CaZn4Ga2Ge2 [P4/mmm] / r2SCAN, from the optical spectrum / ω_p,intra 6.03 eV
monoclinic Cs₂GeTeSe₂ [C2/m] / r2SCAN+rVV10 / ρ_calc 4.41 g/cc / E_hull (compound itself excluded from the hull) 4 meV atom⁻¹ / cohesive energy per atom 3.24 eV/atom
tetragonal Nb₃Te₂ [I4/mmm] / r2SCAN+rVV10, from the Fermi surface / mean plasma energy ħω_p 4.13 eV
RbIClF [P21/m] / r2SCAN+rVV10 / net magnetization 0.00 μB per atom
rhombohedral Ta₃Sb₂ [R3̄m] / r2SCAN meta-GGA / calculated E_gap 0.00 eV
monoclinic argentic oxide (AgO) [P2₁/c] / HSE06 hybrid DFT / volume 14.0 Å³ per atom; vs observed: volume = 13.33 Å³/atom (diffraction)
HoCuAsH [P4/nmm] / r2SCAN meta-GGA / ΔH_f -0.86 eV/atom
Ba7NiGe [P-6m2] / r2SCAN meta-GGA / volume 52.2 Å³ per atom
monoclinic Be₂LiNa₃F₈ [C2/c] / r2SCAN meta-GGA / ε(0) 8.2
Ba3HgTe2F4 [I-4m2] / rev-vdW-DF2 / volume 25.7 Å³ per atom
tetragonal ThCeO₄ [P4/mmm] / r2SCAN+D4 / volume 14.0 Å³ per atom
orthorhombic NaH₃SSe [Pmc2₁] / rev-vdW-DF2 / net magnetization 0.00 μB per atom
monoclinic TiGe₂OF₆ [C2] / HSE06 hybrid DFT / calculated E_gap 4.84 eV
monoclinic NiLiKC₂ [Cm] / r2SCAN+rVV10 / volume 19.6 Å³ per atom
RuZnSn4 [I4/mcm] / r2SCAN meta-GGA / photon-energy span of the hyperbolic band 0.00 eV / chroma C* 2 / L* 82 / colour coordinate a* -2 / CIELAB yellow-blue coordinate b* 1 / plasma energy (minimum over polarisation directions) 1.84 eV
KCu2S2 [I4/mmm] / r2SCAN meta-GGA / volume 19.1 Å³ per atom